First-principles data

Crystal, Space group, Case, Theory, Volume [Å³/atom], observed
VMnIrRh, Pmmm, +3% biaxial strain in the (001) plane, DFT-LDA, 12.9, -
hexagonal Zr4LiC2Bi, P-6m2, -, MACE-MPA-0 (machine-learned potential), 18.5, -
hexagonal BaTiAs2, P6_3/mmc, -, vdW-DF2, 27.1, -
1T-SiTe2, P-3m1, -3% uniaxial strain along [11-20], BEEF-vdW, 29.1, -
hexagonal CaLa2Ag6, P6/mmm, -2.4% [11-20] uniaxial strain, GGA-PBEsol, 23.1, -
Ta2AgTe4, P3m1, -, r²SCAN+rVV10, 26.0, -
trigonal HfV3In2C2, P3m1, -, PET-OMAD-S (machine-learned potential), 14.0, -
UPd2Si2, I4/mmm, +3.6% biaxial strain in the (001) plane, DFT-LDA, 16.6, unstrained UPd2Si2 (I4/mmm): volume 17.67 Å³/atom (diffraction)
stannite copper zinc germanium selenide, I-42m, (110) plane strained biaxially by +2.25%, r²SCAN, 22.4, unstrained Cu2ZnGeSe4 (I-42m): volume 21.73 Å³/atom (diffraction)
Sc2S2Te, Immm, -, WC, 24.4, -
tetragonal In2GeTe4, I-4m2, -, GGA-PBEsol, 29.3, -
hexagonal Y3Ni2Au3, P-62m, -, r²SCAN, 19.9, -
trigonal GaAlNSb, P3m1, -, GGA-PBEsol, 17.9, -
HfTi2Mo2N5, R-3m, -, BEEF-vdW, 10.3, -
hexagonal Zr3Ni3Ge2Si, P-62m, -, MACE-MPA-0 (machine-learned potential), 15.6, -
tetragonal Mg3IrAu2, P4/mmm, -, DFT-LDA, 15.9, -
tetragonal NbAs (niobium arsenide), I4_1md, -, r²SCAN-L, 17.8, volume 17.39 Å³/atom (diffraction)
trigonal Pd4CuIn5, P3m1, -, r²SCAN, 18.7, -
hexagonal SrIr3Zn2, P6/mmm, -, GGA-PBEsol, 17.2, -
cubic CaTlO3, Pm-3m, -, r²SCAN, 14.7, -
D022 NbPd3, I4/mmm, at 4 GPa, GGA-PBEsol, 14.7, NbPd3 (I4/mmm) at ambient pressure: volume 14.90 Å³/atom (diffraction)
MnAg5Al, P4/mmm, -, r²SCAN, 17.9, -
orthorhombic InGa2Al3N6, Amm2, -, GGA-PBEsol, 11.2, -
cubic Mo3Cd, Pm-3n, -, HISS, 15.9, -